Simulation summary

1. ThCr2Si2-type SrCo2Si2 in I4/mmm: DFT-LDA volume 15.5 Å³/atom
2. CdCSe3 in R-3c: GGA-PBEsol min. optical phonon freq. at Γ (imag. as negative) -54.19 1/cm
3. gamma AlTi, -0.8% uniaxial strain along [110]: GGA-PBEsol cell parameter a 2.791 Å, lattice parameter c 4.042 Å, density ρ 3.949 g/cm³, mean NN distance 2.791 Å, shortest center-to-vertex distance in the Ti coordination polyhedron 2.791 Å, largest Ti–ligand distance in the first coordination shell 2.832 Å [experiment: AlTi (tetragonal P4/mmm): a = 2.826, c = 4.074 Å (phase in multiphase Dy-doped Ti-Al alloy, XRD Rietveld refinement); unstrained AlTi (γ, tetragonal, P4/mmm): density = 3.84 g/cm³]
4. LaSn2Pb in P4/mmm: GGA-PBEsol polycrystalline transverse sound velocity 1.816 km s⁻¹, Debye temperature (elastic) 199.9 K
5. B1 HfC: GGA-PBEsol (remark: without LO-TO splitting) highest Γ-point phonon frequency 450 1/cm
6. BaB2H2 in P-3m1, no. 164: GGA-PBEsol density ρ 4.904 g/cm³, mean NN distance 1.450 Å, cell parameter a 3.690 Å, lattice parameter c 4.623 Å, average first-shell bond length around the B site 1.228 Å
7. A15 Nb3Sn in Pm-3n: GGA-PBEsol volume 18.2 Å³/atom [experiment: volume = 18.42 Å³/atom (diffraction)]
8. CaC2-I in I4/mmm: r2SCAN+rVV10 E_form -0.19 eV per atom [experiment: formation enthalpy = -59.8 kJ/mol (C11, 298 K)]
9. L12 Pd3Lu: GGA-PBEsol (remark: without LO-TO splitting) highest Γ-point phonon frequency 183 1/cm
10. lithium niobite (NbLiO2), at 4 GPa: r²SCAN conduction-band effective mass 1.54 m_e
11. RuPdGe in F-43m, no. 216: GGA-PBE D(E) averaged from about 0.2 eV below to about 0.2 eV above E_F 0.810 states/eV per atom, average electron speed at the Fermi level 4.513 10⁵ m/s
12. NbAlC2 in R-3m, no. 166: GGA-PBEsol directionally averaged resistivity–mean free path product 15.70 10⁻¹⁶ Ω m², basal-plane ρλ 14.98 10⁻¹⁶ Ω m², bulk resistivity × MFP, c direction 17.34 10⁻¹⁶ Ω m², VRH Poisson's ratio 0.267, longitudinal sound velocity v_l (polycrystalline) 8.706 km s⁻¹, polycrystalline transverse sound velocity 4.910 km s⁻¹
13. BeSO4 in I-4, no. 82, +2.4% biaxial strain in the (001) plane: PET-MAD-S 1.6 (machine-learned potential) strain energy per atom 2.035 meV/atom, mean in-plane normal stress in the tension-positive convention 1.141 GPa
14. hcp Mg, +4.5% biaxial strain in the (10-10) plane: EAM (force field) strain energy per atom 18.76 meV/atom, mean in-plane normal stress in the tension-positive convention 2.580 GPa
15. HfSiC2 in R3m, no. 160: GGA-PBEsol (remark: doubtful) conduction-band effective mass 0.46 m_e
16. C15 Pt2La in Fd-3m, no. 227: GGA-PBEsol D(E) averaged from about 0.2 eV below to about 0.2 eV above E_F 0.376 states/eV per atom, direction-averaged Drude plasma frequency 3.006 eV, directionally averaged resistivity–mean free path product 24.90 10⁻¹⁶ Ω m²
17. rock-salt BaTe in Fm-3m, no. 225: GGA-PBEsol hole effective mass (harmonic mean over directions) 0.364 m_e, modulus of rigidity (Hill average) 17.87 GPa, Hill-averaged Young's modulus 45.25 GPa, elastic constant C11 78.72 GPa, elastic constant C12 8.99 GPa
18. Mg3ZnO4 in I4/mmm, +1.2% biaxial strain in the (001) plane: GGA-PBEsol cell parameter a 4.277 Å, lattice parameter c 8.389 Å, density ρ 4.379 g/cm³, mean NN distance 2.090 Å, shortest center-to-vertex distance in the O coordination polyhedron 2.070 Å, largest O–ligand distance in the first coordination shell 2.138 Å
19. TiB in Pnma: GGA-PBE volume 10.7 Å³/atom [experiment: volume = 10.67 Å³/atom (diffraction)]
20. ZnSe, +2% uniaxial strain along [111], other dimensions held: GGA-PBE strain energy per atom 3.659 meV/atom, uniaxial stress (tension positive) 1.937 GPa
21. GaBP2 in R3m, +3% biaxial strain in the (0001) plane: GW (G0W0 from PBEsol) computed direct gap E_g,dir 1.680 eV
22. famatinite Cu3SbS4 in I-42m, at 4 GPa: GGA-PBEsol volumetric change -4.316 %
23. PtRu3 in P-6m2, no. 187: GGA-PBE volume 14.2 Å³/atom
24. ZnMgO2 in R-3m, no. 166, -0.75% biaxial strain in the (11-20) plane: PET-OMAD-S (machine-learned potential) volume 9.4 Å³/atom
25. antiperovskite Ca3NSb, +1.2% uniaxial strain along [001]: SCAN computed direct gap E_g,dir 0.584 eV
26. MoSTe in F-43m, no. 216: GGA-PBEsol volume 21.7 Å³/atom
27. antifluorite K2Te, +1% biaxial strain in the (001) plane: GGA-PBEsol density ρ 2.562 g/cm³, mean NN distance 3.512 Å, shortest center-to-vertex distance in the Te coordination polyhedron 3.512 Å, largest Te–ligand distance in the first coordination shell 3.512 Å, (001) out-of-plane strain -0.811 % [experiment: unstrained K2Te (fluorite, Fm-3m): density = 2.51 g/cm³ (X-ray)]
28. MgHgS2 in P-4m2, -2% biaxial strain in the (001) plane: GGA-PBEsol computed direct gap E_g,dir 1.029 eV
29. ZnBeSeTe in R3m, no. 160, -3% biaxial strain in the (0001) plane: PBEsol on HSE06 bands with spin–orbit coupling isotropically averaged electron mobility μ_e at 300 K 919.2 cm² V⁻¹ s⁻¹, electron mobility (strain-plane average, 300 K) 859.7 cm² V⁻¹ s⁻¹, electron drift mobility at 300 K, perpendicular to the strain plane 1038 cm² V⁻¹ s⁻¹, directionally averaged hole mobility at 300 K 318.2 cm² V⁻¹ s⁻¹, average hole mobility in the strained plane at 300 K 421.4 cm² V⁻¹ s⁻¹, component of the hole mobility tensor normal to the strained plane at 300 K 111.8 cm² V⁻¹ s⁻¹
30. MoK2O4 in Fd-3m, no. 227: PET-OMAD-S (machine-learned potential) volume 17.3 Å³/atom [experiment: MoK2O4 (C2/m): volume = 18.21 Å³/atom (diffraction)]
31. AlScNAs in P3m1, no. 156: GGA-PBEsol conduction-band effective mass 0.85 m_e
32. In2AlPSb2 in I-4m2: GGA-PBEsol modulus of rigidity (Hill average) 26.40 GPa, Hill-averaged Young's modulus 67.91 GPa, elastic constant C11 94.03 GPa, elastic constant C12 23.81 GPa, elastic constant C13 40.77 GPa